At the DFT-PBE level, a neutral vacancy on the C sublattice (site 3 of 4) in monoclinic Ta2HfC3 (P2/m) (calculated in a cell of 24 atoms) shows a near-Fermi-level density of states (DOS, window half-width ≈ 0.4 eV) of 0.304 states/eV per atom. According to DFT (r2SCAN), the (10-10) face of rhombohedral SiGe (R-3m) (5.7 Å layer with hydrogen surface passivation) (remark: doubtful: it includes the strain energy of another functional's geometry) has a surface formation energy with respect to the bulk and H2 molecules of 0.343 J/m². At the DFT-PBEsol level, the (11-20) face of rhombohedral Al4GaSb5 (R3m) (4.4 Å thick) shows an average nearest-neighbour interatomic distance of 2.619 Å, a slab thickness between the outermost nuclei of 2.781 Å and a min. internuclear distance of 2.604 Å. According to r2SCAN+D3(BJ), rhombohedral Al4P2AsSb (R3m) has a m_e* of 0.34 m_e. According to DFT (LDA), AgBr (F-43m) has a polycrystalline longitudinal sound velocity of 2.963 km s⁻¹, a transverse acoustic velocity v_T in polycrystalline form of 0.799 km s⁻¹ and a Θ_D (elastic) of 89.98 K. As measured, AgBr (Fm-3m) has a longitudinal speed of sound of 3.06 km/s (low temperature, LA phonon velocity near zone centre) and a Debye temperature of 140 K (calorimetric). At the DFT-PBE level, the (110) face of InSb (11.7 Å thick) shows a surface energy per unit area of 0.4 J/m². According to r2SCAN+rVV10, a neutral Y vacancy in InYAl2N4 (P-42m) (32-atom cell) has a calculated energy gap between occupied and unoccupied states of 0.430 eV. At the PBE+D3(BJ) level, a 2D form of hexagonal GaInS2 (P63mc) (2L) shows a cleavage energy of 0.3 J/m². According to PET-MAD-S 1.6 (machine-learned potential), the (001) face of galena (PbS) (14.7 Å thick) has a surface energy per unit area of 0.3 J/m². According to PBE+D4, the (100) surface of beta-Ga2O3 (C2/m) (6.1 Å film) has a CBM depth below vacuum of 5.0 eV. In the lab, it shows an electron affinity of 4 eV (single crystal, (100) face, photoemission spectroscopy). At the r2SCAN+rVV10 level, a neutral Sb self-interstitial in tetragonal Ti2Na2Sb2O (I4/mmm) (pure-element reservoirs, 35-atom supercell) (remark: doubtful: it includes the strain energy of another functional's geometry) shows a formation enthalpy of 3.0 eV. According to DFT (r2SCAN), a neutral vacancy on the Ac sublattice in hexagonal InAc3 (P63/mmc) (calculated in a cell of 24 atoms) has a mean outward displacement of first-shell atoms from the defect site of -0.116 Å and a greatest distance moved by any host atom of 0.443 Å. At the DFT-PBEsol level, the (010) face of monoclinic Be4Mg2P3N (Cm) (3.5 Å thick) shows an average nearest-neighbour interatomic distance of 1.962 Å, a slab thickness between the outermost nuclei of 3.012 Å and a min. internuclear distance of 1.622 Å. According to hybrid DFT (HSE06), monoclinic SnTi2ZrS8 (P2) (remark: doubtful: the cell's symmetry or starting geometry may have kept it from a lower structure) has a calculated band gap of 0.7 eV. According to DFT-PBEsol, a neutral vacancy on the S sublattice (site 2 of 2) in orthorhombic Al2PbS4 (Cccm) (calculated in a cell of 28 atoms) has a mean outward displacement of first-shell atoms from the defect site of -0.150 Å and a greatest distance moved by any host atom of 0.645 Å. At the PBE+D3(BJ) level, CuPt-ordered Ga2AsSb (R3m) (remark: doubtful) shows a near-Fermi-level density of states (DOS, window half-width ≈ 0.2 eV) of 0.029 states/eV per atom. According to r2SCAN0, monoclinic Ga2AlInSc4N8 (P2/m) has a calculated band gap of 3.1 eV. According to DFT (r2SCAN), a neutral Zr self-interstitial in tetragonal TiZr2HfO8 (I-4) (pure-element reservoirs, 24-atom supercell) (remark: doubtful: it includes the strain energy of another functional's geometry) has a formation enthalpy of 2.1 eV. According to WC, a neutral Li interstitial defect in rhombohedral ZnGaInO4 (R3m) (pure-element reservoirs, 28-atom supercell) (remark: doubtful: it includes the strain energy of another functional's geometry) has a formation enthalpy of -0.1 eV. At the PET-OMAD-S (machine-learned potential) level, a N atom occupying a C lattice site (next to 3 Si and 1 Ta) in rhombohedral TaSiC2 (R3m) (1/14 substitution) shows a ΔE_sub of -1.5 eV. According to DFT (r2SCAN), the (11-20) face of trigonal AlScN2 (P3m1) (8.3 Å thick) has a calculated minimum vertical band gap of 2.584 eV. According to DFT-PBEsol, VSnH (P-6m2) has an elastic stiffness constant C13 of 112.0 GPa, an elastic stiffness constant C33 of 191.7 GPa, an elastic stiffness constant C44 of 107.0 GPa, a ν (Hill average) of 0.277, a polycrystalline longitudinal sound velocity of 5.465 km s⁻¹ and a transverse acoustic velocity v_T in polycrystalline form of 3.035 km s⁻¹. At the PBE+D4 level, a neutral C interstitial defect in B1 InN (calculated in a cell of 32 atoms) (remark: doubtful) shows a near-Fermi-level density of states (DOS, window half-width ≈ 0.4 eV) of 0.130 states/eV per atom. At the DFT-PBEsol level, the (110) surface of zinc-blende CdS (F-43m) (14.4 Å film) shows a calculated minimum vertical band gap of 1.407 eV. Experimentally, bulk CdS (zincblende, F-43m) has a band gap of 2.4 eV (300 K, direct). According to RPBE, cubic W7NbC8 (Fm-3m) has a volume of 11 Å³/atom. According to DFT-PBEsol, a Cl atom occupying a S lattice site (site 2 of 3) in monoclinic ZnCd5S5Se (P2) (1/10 substitution) has a ΔE_sub of 0.6 eV. According to HSE06@PBE, the (010) face of orthorhombic SnZn2O4 (Pbam) (4.9 Å thick) has a calculated band gap of 3.4 eV. At the PBE+D3(BJ) level, In3Ga5Se8 (Cm) shows a volume of 26 Å³/atom. At the DFT-PBE level, the (001) face of monoclinic RhSi (P21/c) (5.1 Å thick) shows an average nearest-neighbour interatomic distance of 2.414 Å, a slab thickness between the outermost nuclei of 3.132 Å and a min. internuclear distance of 2.401 Å. According to AM05, the (001) face of orthorhombic PtCo (Pmma) (4.6 Å thick) (remark: doubtful: it includes the strain energy of another functional's geometry) has a surface energy per unit area of 2.3 J/m². According to DFT-PBE, the (11-20) face of rhombohedral AuCoSi4 (R-3m) (3.9 Å thick) has an average nearest-neighbour interatomic distance of 2.290 Å, a slab thickness between the outermost nuclei of 2.058 Å and a min. internuclear distance of 2.210 Å. According to DFT-PBE, the (11-20) surface of Al2PAs (P3m1) (11.9 Å film) has an average nearest-neighbour interatomic distance of 2.385 Å, a slab thickness between the outermost nuclei of 10.56 Å and a min. internuclear distance of 2.318 Å.